At the r2SCAN level, InGa6AlN8 [Pm] (-1% biaxial strain in the (010) plane) shows a volume of 11.6 Å³ per atom.
At the PBE level, Ti2N2O [Cmc2_1] shows a volume of 16.7 Å³ per atom.
At the r2SCAN level, Ba2InPO6 [P4/mmm] shows a volume of 13.2 Å³ per atom.
At the PET-OMAD-S (machine-learned potential) level, cubic perovskite SrTiO3 (-1% uniaxial strain along [001]) shows a volume of 11.7 Å³ per atom. Experimentally, unstrained SrTiO3 (Pm-3m) has a volume of 11.91 Å³/atom (diffraction).
At the PET-OMat-S (machine-learned potential) level, Ba2CaWO6 [Fm-3m] shows a volume of 15.5 Å³ per atom. In the lab, Ba2CaWO6 (I4/m) shows a volume of 14.76 Å³/atom (diffraction).
According to SevenNet-l3i5 (machine-learned potential), Ti2AlS4 [Fd-3m] (at 9 GPa) has a volume of 17.5 Å³ per atom.
At the PBEsol level, beta-NaS (-3% biaxial strain in the (11-20) plane) shows a volume of 20.7 Å³ per atom. In the lab, unstrained NaS (R-3m) shows a volume of 26.23 Å³/atom (diffraction).
According to PBEsol, InGaN2 [P3m1] (+1% biaxial strain in the (0001) plane) has a volume of 13.5 Å³ per atom.
At the SevenNet-l3i5 (machine-learned potential) level, YScAl2O6 [Imm2] shows a volume of 10.1 Å³ per atom.
At the MACE-MPA-0+D3(BJ) (machine-learned potential) level, In2Ga2SSe3 [P3m1] shows a volume of 26.7 Å³ per atom.
At the PBEsol level, Mo [Fm-3m] shows a volume of 15.5 Å³ per atom. When Mo (Im-3m) is measured, the volume is 15.57 Å³/atom (diffraction).
At the PBEsol level, MgZnSiO4 [I2_12_12_1] (+1% uniaxial strain along [010]) shows a volume of 11.4 Å³ per atom.
At the EAM (force field) level, L12 AgPt3 (-1.5% uniaxial strain along [001]) shows a volume of 15.0 Å³ per atom. As measured, unstrained AgPt3 (Pm-3m) has a volume of 14.83 Å³/atom (diffraction).
According to PBEsol, HgSiBi2 [P3m1] (at 3 GPa) has a volume of 31.8 Å³ per atom.
According to PBE, InGaAlN3 [Cm] (+1.2% uniaxial strain along [100]) has a volume of 12.7 Å³ per atom.
According to PBE, AlInGa2O6 [P-3m1] has a volume of 11.0 Å³ per atom.
According to rSCAN, HfRuN2 [P-6m2] has a volume of 10.9 Å³ per atom.
According to PBEsol, Ag4CuAl5 [P-6m2] (at 1.5 GPa) has a volume of 15.5 Å³ per atom.
At the PBE level, Cd2STe [R-3m] shows a volume of 24.7 Å³ per atom.
At the r2SCAN level, HfOsSi [P-62m] (-2.4% uniaxial strain along [11-20]) shows a volume of 15.4 Å³ per atom.
According to MACE-MPA-0 (machine-learned potential), Nb2MoRu9 [P4/mmm] has a volume of 14.9 Å³ per atom.
According to PET-OMAD-S (machine-learned potential), HfTaN2 [P-6m2] has a volume of 10.9 Å³ per atom.
According to Tersoff (force field), CSi3 [P3m1] (+2.4% uniaxial strain along [0001]) has a volume of 14.6 Å³ per atom.
At the r2SCAN+rVV10 level, rock-salt GeSe (at 1 GPa) shows a volume of 21.6 Å³ per atom. Measurements on GeSe (Pnma) at ambient pressure find a volume of 22.91 Å³/atom (diffraction).
At the PBE level, Cd4PTe2Br [Pmm2] (+1.6% uniaxial strain along [100]) shows a volume of 34.2 Å³ per atom.
According to SevenNet-l3i5 (machine-learned potential), β-Zn2V2O7 [C2/m] (+1% biaxial strain in the (010) plane) has a volume of 12.8 Å³ per atom. In the lab, unstrained Zn2V2O7 (C2/m) shows a volume of 12.71 Å³/atom (diffraction).
At the PBEsol level, CoTiF6 [Fm-3m] (-4.5% biaxial strain in the (001) plane) (remark: not the ground state) shows a volume of 13.3 Å³ per atom.
According to MACE-MPA-0 (machine-learned potential), Au2CdInSn [P-6m2] has a volume of 24.2 Å³ per atom.
According to SCAN, CuPt-type InAlP2 has a volume of 22.8 Å³ per atom.
At the SCAN level, SnPb2S3 [I4/mmm] (+1.5% uniaxial strain along [001]) shows a volume of 26.0 Å³ per atom.
According to MEAM (force field), Fe2Co [Fmmm] (+0.75% biaxial strain in the (010) plane) has a volume of 11.6 Å³ per atom.
At the PBEsol level, RbKTiCl6 [F-43m] (-0.5% uniaxial strain along [001]) shows a volume of 26.1 Å³ per atom.